DFT results

## Ta₂WVS₈ (space group Imm2), at 1 GPa
r2SCAN+D3(BJ) results
lattice constant a: 3.240 Å
lattice constant b: 24.01 Å
lattice constant c: 5.617 Å
density: 6.485 g/cm³
mean distance to the nearest neighbour: 2.410 Å
shortest distance from W to its first shell of neighbours: 2.392 Å

## zircon GdVO₄, -0.8% uniaxial strain along [001]
DFT (PBEsol) results
lattice constant a: 7.208 Å
lattice constant c: 6.250 Å
density: 5.568 g/cm³
mean distance to the nearest neighbour: 1.813 Å
shortest distance from Gd to its first shell of neighbours: 2.332 Å
longest distance from Gd to its first shell of neighbours: 2.429 Å
experiment: unstrained GdVO4 (I41/amd): a = 7.199, c = 6.335 Å (powder), density = 5.47 g/cm³ (single crystal)

## YTi₂N₃ (space group I4/mmm), +1% biaxial strain in the (001) plane
r2SCAN meta-GGA results
lattice constant a: 3.224 Å
lattice constant c: 13.24 Å
density: 5.468 g/cm³
mean distance to the nearest neighbour: 2.093 Å
shortest distance from Y to its first shell of neighbours: 2.280 Å
longest distance from Y to its first shell of neighbours: 2.339 Å

## K₄Pt₂Te₃Se (space group Cm), -0.8% biaxial strain in the (100) plane
r2SCAN meta-GGA results
lattice constant a: 8.807 Å
lattice constant b: 10.11 Å
lattice constant c: 7.796 Å
density: 5.394 g/cm³
mean distance to the nearest neighbour: 2.915 Å
shortest distance from Pt to its first shell of neighbours: 2.518 Å

## HfZr2S3Te3 (space group Cm), at 1.5 GPa
r2SCAN+D3(BJ) results
lattice constant a: 19.54 Å
lattice constant b: 3.749 Å
lattice constant c: 6.339 Å
density: 6.028 g/cm³
mean distance to the nearest neighbour: 2.634 Å
shortest distance from Hf to its first shell of neighbours: 2.474 Å

## Zn₃Hg₅Se₄Te₄ (space group Cm), Cm order with 58% unlike pairs
r2SCAN meta-GGA results
lattice constant a: 15.19 Å
lattice constant b: 8.708 Å
lattice constant c: 7.212 Å
density: 7.050 g/cm³
mean distance to the nearest neighbour: 2.589 Å
β of the conventional cell: 90.13 °

## Ga₅N₄P (space group I4̄m2)
r2SCAN meta-GGA results
lattice constant a: 3.335 Å
lattice constant c: 23.25 Å
density: 5.597 g/cm³
mean distance to the nearest neighbour: 2.010 Å
shortest distance from P to its first shell of neighbours: 2.252 Å
longest distance from P to its first shell of neighbours: 2.252 Å

## MnPd₁₁ (space group Immm)
DFT (PBEsol) results
remark: not the ground state
lattice constant a: 3.865 Å
lattice constant b: 7.745 Å
lattice constant c: 11.60 Å
density: 11.72 g/cm³
mean distance to the nearest neighbour: 2.706 Å
shortest distance from Pd to its first shell of neighbours: 2.694 Å